{"formula": "CeNi", "sg": "Cmcm, orthorhombic", "xc": "DFT (r2SCAN)", "B0 [GPa]": 55, "observed": "bulk modulus 25 GPa (295 K, powder X-ray diffraction under pressure)"}